{"formula": "Au1 Cs2 I6 Sc1", "sg": "P4/mmm, #123", "xc": "PBE", "remark": "doubtful: the k-mesh, or the interpolation on it, may be too coarse", "density of states within about 0.2 eV of the Fermi level [states/eV per atom]": 0.110}
{"formula": "Al2GaAs3", "sg": "I-4m2", "xc": "GFN1-xTB (tight binding)", "lowest optical phonon at the zone centre (negative if imaginary) [cm⁻¹]": 59.28}
{"formula": "Cl4 K2 Pd1", "sg": "P4/mmm, #123", "case": "+1.5% biaxial strain in the (001) plane", "xc": "SCAN", "volume [Å³/atom]": 29.2, "experiment": "unstrained Cl4 K2 Pd1 (P4/mmm): volume 28.77 Å³/atom (diffraction)"}
{"formula": "Ir1 O6 Sr2 Ti1", "sg": "P4/mmm, #123", "xc": "MACE-MPA-0 (machine-learned potential)", "lowest optical phonon at the zone centre (negative if imaginary) [cm⁻¹]": -81.95}
{"formula": "Ni3 Te3 Tl1", "sg": "P6₃/m, #176", "xc": "SevenNet-l3i5 (machine-learned potential)", "volume [Å³/atom]": 23.2}
{"formula": "Zn5S3Se2", "sg": "Cm", "xc": "PBE", "calculated band gap [eV]": 1.75}
{"formula": "Cu2Nb4O11", "sg": "C2/m", "xc": "PBEsol", "mean distance from the Cu site to its first shell of neighbours [Å]": 1.943}
{"formula": "O6 Pb1 Sn1 Ti2", "sg": "P4/mmm, #123", "case": "at 3 GPa", "xc": "PBE", "remark": "doubtful", "mean electron mass [m_e]": 0.67}